First-principles data

In experiments on CuO (C2/c) at ambient pressure, the volume is 10.13 Å³/atom (diffraction).
Task: estimate the DFT (PBE) result for CuO (P6_3/mmc) (at 1 GPa).
Answer: volume 12.5 Å³/atom

Task: estimate the DFT (PBE) result for wurtzite Si0.5Ge0.5 (P6_3mc).
Answer: calculated smallest direct gap 0.384 eV

Task: estimate the revPBE result for Cu6S5Te (P3m1).
Answer: density of states within about 0.4 eV of the Fermi level 0.824 states/eV per atom

Q: What does DFT (PBEsol) give for Ta4Ag (I4/mmm)?
A: The formation energy is 0.18 eV/atom.

Task: estimate the DFT (PBE) result for a sheet of WS2 (+0.75% uniaxial strain in its plane, at right angles to a shortest lattice vector).
Answer: transverse strain in the plane -0.122 %

Q: What does DFT (PBE) give for beta-Cu2HgI4 (I-42m) (-2.4% uniaxial strain along [110])?
A: The mean electron effective mass is 0.17 m_e.

Q: What does DFT (PBE) give for orthorhombic PdSi?
A: The longest distance from Si to its first shell of neighbours is 2.776 Å.

Task: estimate the DFT (PBEsol) result for InN (F-43m) (+3% biaxial strain in the (111) plane).
Answer: lowest optical phonon at the zone centre (negative if imaginary) 416.4 cm⁻¹

Task: estimate the MACE-MPA-0 (machine-learned potential) result for ordered AlP0.25As0.75 (R3m) (remark: without LO-TO splitting).
Answer: highest zone-center phonon frequency 410 cm-1

As measured, unstrained C (diamond, Fd-3m) has an electron mass of 0.386 m_e (single crystal, conductivity, time-resolved cyclotron resonance).
Q: What does DFT (PBE) give for lonsdaleite (C) (P6_3/mmc) (+1.6% biaxial strain in the (0001) plane)?
A: The mean electron effective mass is 0.39 m_e.

Q: What does DFT (LDA) give for TaTi2C2Si (P-6m2) (+0.8% uniaxial strain along [11-20])?
A: The density of states within about 0.4 eV of the Fermi level is 0.353 states/eV per atom, the energy relative to the unstrained cell is 0.426 meV/atom and the uniaxial stress, positive in tension is 2.012 GPa.

Q: What does DFT (PBEsol) give for LaCuOSe (P4/nmm) (+1% biaxial strain in the (001) plane)?
A: The lowest optical phonon at the zone centre (negative if imaginary) is 47.55 cm⁻¹, the mean electronic relative permittivity is 8.385 and the long-wavelength refractive index (mean over directions) is 2.896.

Q: What does vdW-DF give for WTiC (R3m) (on the lattice of ZrTiC)?
A: The density of states within about 0.2 eV of the Fermi level is 0.679 states/eV per atom and the mean Fermi velocity is 2.450 10⁵ m/s.

Q: What does SCAN give for ordered Ga0.5Al0.5N (P4/mmm)?
A: The lowest optical phonon at the zone centre (negative if imaginary) is 293.3 cm⁻¹.

Task: estimate the DFT (PBE) result for ordered MoSe1.5Te0.5 (P3m1) (+2.4% biaxial strain in the (0001) plane, other dimensions held).
Answer: mean electron effective mass 0.70 m_e

Task: estimate the rVV10 result for PdSeS (Pca2_1) (+1.5% biaxial strain in the (001) plane).
Answer: longest distance from Pd to its first shell of neighbours 2.515 Å and strain normal to the (001) plane -0.616 %

Q: What does B3LYP give for ordered Zn0.2Hg0.8S (I-4m2)?
A: The calculated band gap is 1.02 eV.

Q: What does DFT (r2SCAN) give for CrTiN2 (P4/mmm) (+1.2% uniaxial strain along [001])?
A: The net magnetic moment is 0.64 μB/atom.

Task: estimate the DFT (LDA) result for ordered In0.75Ga0.25Se0.5S0.5 (P3m1) (-1.2% biaxial strain in the (0001) plane).
Answer: mean electron effective mass 0.11 m_e

In experiments on unstrained FeAl (Pm-3m), the ordered moment is 0 μB (for Fe).
Q: What does DFT (PBE) give for FeAl (Pm-3m) (+2.4% biaxial strain in the (001) plane, other dimensions held)?
A: The density of states within about 0.2 eV of the Fermi level is 1.189 states/eV per atom, the mean Fermi velocity is 2.841 10⁵ m/s, the spin polarisation near the Fermi level is -77.34 %, the largest spin moment on one atom is 0.776 μB, the energy relative to the unstrained cell is 15.74 meV/atom and the mean in-plane stress, positive in tension is 8.325 GPa.

Task: estimate the GW (G₀W₀@PBE) result for LiCaN (Pnma) (+2% biaxial strain in the (001) plane).
Answer: calculated smallest direct gap 2.009 eV

Task: estimate the PET-MAD-S 1.6 (machine-learned potential) result for PbSnAs2 (P-6m2).
Answer: elastic constant C11 52.66 GPa, elastic constant C12 71.02 GPa, elastic constant C13 17.96 GPa, elastic constant C33 101.9 GPa and elastic constant C44 18.62 GPa

Q: What does DFT (r2SCAN) give for Ni2Cu3 (C2/m) (-3% biaxial strain in the (001) plane) (remark: doubtful: the average over energy may be far from the value at the Fermi level itself, and can even change the other way)?
A: The density of states within about 0.2 eV of the Fermi level is 0.714 states/eV per atom.

Q: What does DFT (PBE) give for Mn6PtNi5 (P2/m) (-3.6% biaxial strain in the (010) plane, other dimensions held)?
A: The net magnetic moment is 2.14 μB/atom.

Q: What does PBE+D3 give for ordered Ga0.75Al0.25P0.75As0.25 (Cm) (+2% biaxial strain in the (001) plane)?
A: The hole mass (harmonic mean over directions) is 0.192 m_e, the energy relative to the unstrained cell is 7.565 meV/atom and the mean in-plane stress, positive in tension is 2.792 GPa.

In experiments on Ga2AlN3 (alloy, P63mc), the band gap is 4.09 eV (film, photoluminescence peak).
Task: estimate the vdW-DF2 result for Ga2AlN3 (R3) (+2.4% biaxial strain in the (0001) plane, other dimensions held).
Answer: calculated smallest direct gap 2.202 eV

Task: estimate the RPBE result for NiAl2 (Immm) (remark: without LO-TO splitting).
Answer: highest zone-center phonon frequency 445 cm-1

In the lab, unstrained Bi2Se3 (R-3m) shows a volume of 28.38 Å³/atom (diffraction).
Task: estimate the PBEsol+D3(BJ) result for rhombohedral Bi2Se3 (R-3m) (+1.6% biaxial strain in the (0001) plane).
Answer: volume 26.9 Å³/atom

Task: estimate the PET-MAD-S 1.6 (machine-learned potential) result for Pt3NiAl4 (R3) (+2% uniaxial strain along [1-100]).
Answer: volume 14.1 Å³/atom

Q: What does DFT (r2SCAN) give for InGaScAlO6 (Cm)?
A: The mean electron effective mass is 0.36 m_e.

Task: estimate the DFT (PBEsol) result for CdZrO3 (R3c) (+1.5% uniaxial strain along [1-100]).
Answer: lattice constant a 5.603 Å, lattice constant c 14.40 Å, density 6.470 g/cm³, mean distance to the nearest neighbour 2.089 Å, shortest distance from Cd to its first shell of neighbours 2.220 Å and longest distance from Cd to its first shell of neighbours 2.524 Å

In experiments on NbTe2 (C2/m) at ambient pressure, the volume is 26.20 Å³/atom (diffraction).
Task: estimate the optB88-vdW result for NbTe2 (R3m) (at 8 GPa).
Answer: volume 24.5 Å³/atom